Computed values

compound; symmetry; case; functional; remark; highest Γ-point phonon frequency [cm^-1]; lab value
SnSrHf2O6; P4/mmm; -; PBEsol; without LO-TO splitting; 793; -
orthorhombic WHfO₄; Cmmm; -; MACE-MPA-0 (machine-learned potential); "doubtful: it relaxed to a cell whose proportions differ from the given one's by over 8%; without LO-TO splitting"; 664; -
4H-SiC; P63mc; -2.4% uniaxial strain along [0001]; revPBE; without LO-TO splitting; 936; unstrained SiC (3-layer polytype, F-43m): highest zone-centre phonon = 795 cm⁻¹ (Raman)
tetragonal bismuth orthoarsenate; I4̄; at a pressure of 0.5 GPa; PBEsol; without LO-TO splitting; 811; -
trigonal W₂MoS₆; P3m1; under biaxial strain of +3% in the (0001) plane; GFN1-xTB (tight binding); "doubtful: it relaxed to a cell whose proportions differ from the given one's by over 8%; without LO-TO splitting"; 427; -
tetragonal Sr₂HfRuO₆; P4/mmm; -; SevenNet-0 (machine-learned potential); without LO-TO splitting; 755; -
3R-moly disulfide; R3m; -; PBE+D3(BJ); without LO-TO splitting; 463; MoS2 (P63/mmc): highest zone-centre phonon = 470 cm⁻¹ (300 K, infrared reflectivity)
trigonal MnZnOS; P3m1; -; PBE; without LO-TO splitting; 428; -
hexagonal LiBa₆Sc; P6̄m2; -; PET-MAD-S 1.6 (machine-learned potential); without LO-TO splitting; 170; -
rhombohedral InGaS₃; R3c; -; PBE; without LO-TO splitting; 331; -
tetragonal CdZnS₂; P4̄m2; -; PET-OMAD-S (machine-learned potential); without LO-TO splitting; 304; -
Ge2CO2; -; sheet, -1.5% biaxial strain in its plane; PET-MAD-S 1.6 (machine-learned potential); without LO-TO splitting; 866; -
cubic barium metatitanate; Pm3̄m; lattice fixed to that of SrTiO₃; PBEsol; without LO-TO splitting; 517; unstrained BaTiO3 (P4mm): highest zone-centre phonon = 519 cm⁻¹ (polycrystal, Raman)
tetragonal Sr₆SiN₂S; P4/mmm; -; PET-MAD-S 1.6 (machine-learned potential); without LO-TO splitting; 459; -
hexagonal ZrMoS₄; P6̄m2; -; GFN1-xTB (tight binding); "doubtful: it relaxed to a cell whose proportions differ from the given one's by over 8%; without LO-TO splitting"; 366; -
gupeiite (triiron silicide); -; -; r²SCAN; "doubtful; without LO-TO splitting"; 347; -
trigonal GaInP₂; P3m1; -; r²SCAN; without LO-TO splitting; 371; GaInP2 (alloy, F-43m): highest zone-centre phonon = 372 cm⁻¹ (infrared transmission)
Ru3HgC; Pm-3m; on the lattice of Fe3HgC; PET-OMat-S (machine-learned potential); without LO-TO splitting; 656; -
HfNbN2; P-6m2; +2% uniaxial strain along [11-20]; PBEsol; without LO-TO splitting; 644; -
Ru3Rh; P-6m2; -; r²SCAN; without LO-TO splitting; 265; -
elemental ruthenium; -; -; PBE; without LO-TO splitting; 252; -
cubic Al₄PN₃; P4̄3m; -; PBEsol; without LO-TO splitting; 585; -
rhombohedral AgBiPI; R3m; -; PBEsol; without LO-TO splitting; 246; -
Sn₂GeSe₆; -; freestanding sheet; LDA; without LO-TO splitting; 281; -
tetragonal RuNiAl₂; P4/mmm; -; SevenNet-l3i5 (machine-learned potential); without LO-TO splitting; 318; -
orthorhombic PdAg₇; Pmm2; -; EAM (force field); without LO-TO splitting; 174; -
trigonal Mg₃Cd₅S₇Se; P3m1; -; MACE-MPA-0 (machine-learned potential); without LO-TO splitting; 349; -
tetragonal Sc₃In₂N₅; I4/mmm; -; PBE; without LO-TO splitting; 595; -
bismuth tellurium iodide; -; freestanding sheet, strained +0.75% along both in-plane axes; PBE; without LO-TO splitting; 144; -
rutile magnesium difluoride; P4₂/mnm; -; PBEsol+D3(BJ)-ATM; without LO-TO splitting; 511; highest zone-centre phonon = 515 cm⁻¹ (polarized Raman scattering at room temperature)
orthorhombic Ga₂AlAs₃; Imm2; under biaxial strain of -1% in the (001) plane; PET-OMAD-S+D3(BJ) (machine-learned potential); without LO-TO splitting; 367; -
orthorhombic SnSiO₄; Cmmm; -; BLYP; without LO-TO splitting; 769; -